With SevenNet-l3i5 (machine-learned potential), we obtain for La2 Lu1 O6 Y1 [P3m1, no. 156] an E$_{f}$ of -3.45 eV atom⁻¹. Calculations on Ge3 Hf1 O8 [Cmmm, no. 65] with PBEsol yield a mass density of 7.126 g/cm³, a mean distance to the closest neighbouring atom of 1.915 angstrom, a cell length a of 6.343 angstrom, a cell parameter along the b axis of 6.463 angstrom, a lattice constant c of 5.962 angstrom and a ⟨d$_{NN}$⟩ (Hf site, 6-fold coordination) of 2.042 angstrom. With r2SCAN, we obtain for AlB2-type CrB$_{2}$ [P6/mmm, no. 191] (remark: not the ground state) a net magnetic moment μ of 0.62 μB per atom. Calculations on AgCuI2 [R-3m] with GFN1-xTB (tight binding) yield a volume per atom of 26.5 Å^3/atom. With MACE-MPA-0 (machine-learned potential), we obtain for Ag1 Fe2 In1 Te4 [I$\bar{4}$2m, no. 121] an E$_{f}$ of -0.03 eV atom⁻¹. Calculations on S1 Se1 Sn1 [Cc, no. 9] (+0.8% uniaxial strain parallel to [010]) with PBEsol yield an average electron effective mass of 0.23 m0. Calculations on Al2 O6 Sc1 Y1 [P4/mmm, no. 123] with MACE-MPA-0 (machine-learned potential) (remark: without LO-TO splitting) yield an ω$_{max}$(Γ) of 841 cm-1. Calculations on La1 Nb2 O8 Y1 [C2, no. 5] (shear strain of +6.75% between the [100] and [010] directions) with PBEsol (remark: doubtful) yield an average electron effective mass of 1.30 m0. Calculations on B2 NiGa [Pm-3m] with PET-MAD-S 1.6 (machine-learned potential) yield a G$_{VRH}$ of 39.57 GPa, an E$_{VRH}$ of 108.8 GPa, an elastic stiffness c11 of 156.4 GPa, an elastic stiffness c12 of 139.4 GPa, an elastic stiffness c44 of 94.91 GPa and a ν$_{VRH}$ of 0.375. With PBE, we obtain for fcc Ir [Fm$\bar{3}$m, no. 225] a DOS within ~0.2 eV of E$_{F}$ of 0.966 states/eV per atom, a ⟨v$_{F}$⟩ of 7.551 10⁵ m/s, a G$_{VRH}$ of 219.4 GPa, an E$_{VRH}$ of 544.4 GPa, an elastic stiffness c11 of 584.5 GPa and an elastic stiffness c12 of 232.2 GPa. In experiments on it, the shear modulus is 209 GPa (polycrystal, 298 K), the Young's modulus is 528 GPa, the C11 is 580 GPa (single crystal, 300 K) and the C12 is 242 GPa (single crystal, 300 K). Calculations on α-Ga4GeO8 [C2/m] (+4.5% shear strain between [010] and [001]) with r2SCAN yield a mean distance to the closest neighbouring atom of 1.851 angstrom, a shortest bond length from O to its first coordination sphere of 1.822 angstrom and a distance from oxygen to the furthest atom in its first coordination sphere of 2.089 angstrom. With LDA, we obtain for C2 Si1 Ti1 [R3m, no. 160] a volume per atom of 11.3 Å^3/atom. With LAK, we obtain for TiNbN2 [P4/mmm] (remark: doubtful: it includes the strain energy of another functional's geometry) an E$_{f}$ of -1.29 eV atom⁻¹. Calculations on a 2D sheet of Cd1 I2 with PBE yield a lowest ω$_{opt}$(Γ) (< 0 if imaginary) of 45.33 cm-1. Calculations on Al4 As5 Ga1 [Cm, no. 8] with r2SCAN yield an E$_{f}$ of -0.60 eV atom⁻¹. With LDA, we obtain for Cu3 Te3 Y1 [R$\bar{3}$, no. 148] (lattice fixed to that of YCu$_{3}$Se$_{3}$) a DOS within ~0.4 eV of E$_{F}$ of 0.093 states/eV per atom.